Computed values

r²SCAN+rVV10 predicts that Na2CuVS4 (Fddd, orthorhombic) has a formation energy of -1.04 eV/atom.
r²SCAN gives Ag4Mg8ZnAl3Te16 (Pm) a formation energy of -0.70 eV/atom.
r²SCAN gives Na7Pr16InAlRu7O48 (P-1, triclinic) a formation energy of -2.65 eV/atom.
r²SCAN+rVV10 gives AgCdBeAlS4 (Pc, monoclinic) a formation energy of -0.94 eV/atom.
r²SCAN gives Sr4Be4Ge19 (I-43m, cubic) a formation energy of -0.23 eV/atom.
HSEsol predicts that RbPb26Se26F (Cm) has a formation energy of -0.66 eV/atom.
r²SCAN+rVV10 predicts that Rb3Li2CuZn3TeS5 (Imm2, orthorhombic) has a formation energy of -1.13 eV/atom.
r²SCAN gives L10 PtZn a formation energy of -0.63 eV/atom.
When CoSO4 (Cmcm) is measured, the formation enthalpy is -888 kJ/mol (powder, 298.15 K, calorimetry). r²SCAN+U gives α-CoSO4 a formation energy of -1.55 eV/atom.
r²SCAN predicts that Cs6K6Ge8Ta6Si4O45 (P1, triclinic) has a formation energy of -2.46 eV/atom.
r²SCAN predicts that ilmenite-type MnVO3 (P-1, triclinic) has a formation energy of -2.40 eV/atom.
r²SCAN predicts that MgTa2O6 (P4_2/mnm, tetragonal) has a formation energy of -3.13 eV/atom.
r²SCAN+U predicts that Cs9K3Mn2W4O24 (P1) has a formation energy of -2.09 eV/atom.
r²SCAN+rVV10 predicts that K3NaZn12O14 (Pm, monoclinic) has a formation energy of -1.58 eV/atom.
r²SCAN predicts that NiPtAl2 (P4/mmm, tetragonal) has a formation energy of -0.83 eV/atom.
r²SCAN predicts that VP2O7 (P2_12_12_1, orthorhombic) has a formation energy of -2.40 eV/atom.
r²SCAN+rVV10 gives Pt2SnO6 (P-31m, trigonal) a formation energy of -0.98 eV/atom.
r²SCAN+rVV10 predicts that RbKLi2O2 (Pcca, orthorhombic) has a formation energy of -1.58 eV/atom.
r²SCAN predicts that La4Ni3Ir (Pm) has a formation energy of -0.40 eV/atom.
When As2Se3 (P21/c) is measured, the formation enthalpy is -85.9 kJ/mol (at 298 K, by fluorine combustion calorimetry). HSE06+D3 gives As2Se3 (C2) a formation energy of -0.10 eV/atom.
HSE gives Li7NbO6 (R3, rhombohedral) a formation energy of -2.22 eV/atom.
r²SCAN gives Sr7Nb6O21 (R-3, rhombohedral) a formation energy of -3.18 eV/atom.
r²SCAN gives CrFePt2 (I4/mmm, tetragonal) a formation energy of -0.37 eV/atom.
r²SCAN predicts that orthorhombic Sr2Ge (Pnma, orthorhombic) has a formation energy of -0.65 eV/atom.